Compound & Space group & Case & Theory & Remark & Result & experiment \\
\hline
Ge$_{2}$CO$_{2}$ & No. 119 & neutral germanium antisite on the carbon site, -0.5% biaxial strain in the (001) plane of the ordered structure, 25-atom supercell, referenced to the pure elements & DFT-r2SCAN & doubtful: it includes the strain energy of another functional's geometry & defect formation energy 3.50 eV & - \\
K2PtCl6-type Rb$_{2}$TeCl$_{6}$ & - & - & DFT-PBE & - & volume per atom 32.0 Å3/atom & volume = 29.66 Å³/atom (diffraction) \\
MgAg & R-3m & (10-10) surface, 6.1 Å film & DFT-PBE & doubtful & density of electronic states g(E) within roughly 0.2 eV on either side of the Fermi level 0.438 states/eV per atom & - \\
ordered Ga$_{0.5}$Al$_{0.5}$Te & - & two-dimensional crystal & PET-OMat-S+D3(BJ) (machine-learned potential) & - & average in-plane Young's modulus of the sheet 57.29 N/m & - \\
La$_{3}$Sn & No. 221 & bismuth-on-tin substitution, substituted fraction x = 1/8 & PET-OMAD-S (machine-learned potential) & - & ΔE$_{sub}$ -0.15 eV & - \\
Mg$_{2}$PCl & No. 160 & tellurium-on-chlorine substitution, biaxially strained by +1.2% in the ordered crystal's own (0001) plane, 1 out of 7 & DFT-PBE & - & ΔE$_{sub}$ 1.18 eV & - \\
(10$\bar{1}$0)-oriented NiPd surface & No. 164 & slab thickness = 7.0 Å & MEAM (force field) & - & surface formation energy 1.28 J m⁻² & - \\
InAlNSb & No. 156 & - & DFT-PBEsol & - & density of electronic states g(E) within roughly 0.2 eV on either side of the Fermi level 0.236 states/eV per atom & - \\
ordered Zr$_{0.25}$Hf$_{0.75}$O$_{2}$ & No. 47 & neutral zirconium antisite on the hafnium site (site 3 of 3), 24-atom supercell, referenced to the pure elements & PW91 & doubtful: it includes the strain energy of another functional's geometry & defect formation energy 0.11 eV & - \\
YInSc$_{2}$Al$_{2}$N$_{6}$ & No. 5 & - & DFT-PBE & - & volume per atom 11.4 Å3/atom & - \\
(010)-oriented AuCuSn$_{8}$ surface & No. 21 & slab thickness = 17.4 Å & DFT-r2SCAN & - & workfunction 4.10 eV & - \\
ordered Ga$_{3.5}$Al$_{0.5}$NP$_{3}$ & No. 8 & silicon-on-nitrogen substitution (next to 3 Al and 1 Ga), substituted fraction x = 1/6 & DFT-PBEsol & doubtful: the moment doesn't fit the electron count, so bands are partly filled on this k-mesh & computed electronic gap between occupied and empty levels 0.000 eV & - \\
WCr$_{2}$Si$_{6}$ & No. 21 & - & DFT (LDA) & doubtful: it includes the strain energy of another functional's geometry & formation energy -0.40 eV/atom & - \\
zinc-blende HgSe & F-43m & (110) surface, 11.1 Å film & DFT-PBE & - & ionization potential 5.30 eV & HgSe (F-43m): ionisation energy = 5.8 eV (photoelectric threshold) \\
epsilon-Fe$_{3}$N & - & boron-on-nitrogen substitution, doped with 25% boron & DFT-PBE & - & density of electronic states g(E) within roughly 0.4 eV on either side of the Fermi level 0.830 states/eV per atom; spin polarisation in the vicinity of the Fermi level -35.67 %; total magnetic moment per cell 24.94 μB; largest atomic spin magnetic moment 2.142 μB & - \\
(001)-oriented C49 TiSi$_{2}$ surface & - & slab thickness = 8.8 Å & PW91 & doubtful: it includes the strain energy of another functional's geometry & surface formation energy 1.50 J m⁻² & - \\
Fe$_{2}$Mn & No. 164 & - & RPBE & not the ground state; doubtful & density of electronic states g(E) within roughly 0.4 eV on either side of the Fermi level 1.425 states/eV per atom; spin polarisation in the vicinity of the Fermi level -6.74 %; largest atomic spin magnetic moment 0.934 μB & - \\
Ta2NbIr & Fm-3m & W substituting for Nb, 1 in 8 & DFT-r2SCAN & - & lattice constant a 6.437 angstrom; average of the 8 shortest interatomic distances from the doping site 2.777 angstrom; lattice volume change on a per-atom basis -0.110 % & - \\
GaAlNP & P3m1 & (11-20) surface, 7.0 Å film & DFT (LDA) & doubtful: it includes the strain energy of another functional's geometry & surface formation energy 0.62 J m⁻² & - \\
(001)-oriented Pt surface & - & slab thickness = 9.9 Å & DFT-r2SCAN & - & surface formation energy 2.07 J m⁻² & Pt (Fm-3m): mean surface energy = 2.28 J/m² (polycrystal) \\
CdSb$_{2}$TiS$_{6}$ & No. 146 & - & DFT-PBEsol & - & computed largest energy gap near the Fermi level 0.825 eV; computed electronic gap between occupied and empty levels 0.825 eV & - \\
TiSn$_{2}$S$_{6}$ & No. 12 & two-dimensional crystal, 2-layer & PBE+D3(BJ) & - & energy of cleavage 0.37 J m⁻² & - \\
ordered PbS$_{0.5}$Se$_{0.25}$Te$_{0.25}$ & No. 2 & neutral selenium vacancy, 32-atom supercell, referenced to the pure elements & PET-OMAD-S (machine-learned potential) & - & defect formation energy 2.25 eV & - \\
ScIn2Al2N5 & R3m & Cd substituting for Al (site 1 of 2), 16.7% Cd & DFT-r2SCAN & doubtful: the moment doesn't fit the electron count, so bands are partly filled on this k-mesh & total magnetic moment per cell 0.718 μB; largest atomic spin magnetic moment 0.111 μB & - \\